Calculated properties

With hybrid DFT (HSE06), we obtain for a free-standing 2D crystal of ordered W₀.₅Mo₀.₅S₂ (uniaxial strain εyy = +0.75%, y in-plane and ⊥ shortest lattice vector) an E_vac − E_VBM of 6.3 eV.
With PET-OMat-S (machine-learned potential), we obtain for YNbO4 in Cmmm a Hill shear modulus of 70.52 GPa and a Young's modulus (Voigt–Reuss–Hill average) of 185.2 GPa.
With PET-MAD-S 1.6 (machine-learned potential), we obtain for Mo₂Ru₂CP₃ in P3m1 (+0.75% (0001) biaxial strain) a strain energy Es of 1.433 meV/atom and an average in-plane stress (σxx + σyy)/2 (tensile > 0) of 2.194 GPa.
With DFT (PBE), we obtain for Co₂NBr in P3m1 (at the lattice parameters of Co₂NCl) (remark: doubtful) a density of states within about 0.2 eV of the Fermi energy of 0.976 states/eV per atom, a Fermi velocity averaged over the Fermi surface of 1.704 10⁵ m/s, a spin polarisation of the electronic states near the Fermi level of -10.06 % and a largest on-site spin moment of 1.457 Bohr magnetons.
Calculations on B1 YN (+1.6% (001) biaxial strain) with DFT (r2SCAN) yield a strain energy Es of 7.981 meV/atom and an average in-plane stress (σxx + σyy)/2 (tensile > 0) of 5.457 GPa.
Calculations on CoNbO₄ in Cmmm (under 5 GPa pressure) with CHGNet 0.3.0 (machine-learned potential) yield a V/N of 10 Å³ per atom. In experiments on CoNbO4 (C2/m) at ambient pressure, the volume is 11.76 Å³/atom (diffraction).
With DFT (r2SCAN), we obtain for CoNi₃Ge₂Si₂ in Pm (+1.5% (001) biaxial strain) a density of states within about 0.2 eV of the Fermi energy of 0.273 states/eV per atom.
Calculations on Mg₃P₂ in P3̄m1 with hybrid DFT (HSE06) yield a calculated lowest direct band-gap energy E_dir of 2.672 eV. Measurements on Mg3P2 (Ia-3) find a band gap of 1.6 eV (approximate value).
Calculations on SeI₂ in P4₂/mnm with DFT-LDA yield a V/N of 36 Å³ per atom.
Calculations on Na₂LiSc₃S₆ in P2/m with RPBE yield a calculated energy band gap of 0.2 eV.
With PW91+SOC, we obtain for Sn₂CGe in P4̄m2 (under 3 GPa pressure) a Fermi-level density of states of 0.109 states/eV per atom.
With optB88-vdW, we obtain for a free-standing 2D crystal of CoCrS₂I₂ (at the lattice parameters of CoCrS₂Br₂) a magnetic moment of 0.5 μ_B/atom.
With DFT-LDA, we obtain for Ge3STe2 in I4/mmm a bulk modulus B of 61 GPa.
With GFN1-xTB (tight binding), we obtain for ordered Ge₀.₆₂₅Si₀.₃₇₅ in P3m1 (under uniaxial strain of +3.6% in the [11̄00] direction, other dimensions fixed) a calculated energy band gap of 0.0 eV.
Calculations on CoCuIn2 in P-6m2 (at 9 GPa) with DFT (PBEsol) yield a unit cell dimension a of 2.942 Å, a lattice parameter c of 8.068 Å, a ρ of 9.667 g/cc, a mean nearest-neighbour (NN) spacing of 2.611 Å, a minimum first-shell distance around Cu of 2.689 Å and a longest Cu–neighbour distance in the first coordination sphere of 2.942 Å.
Calculations on Ge₁₃Si in R3m (+3% (101̄0) biaxial strain) with Tersoff (force field) yield a V/N of 23 Å³ per atom.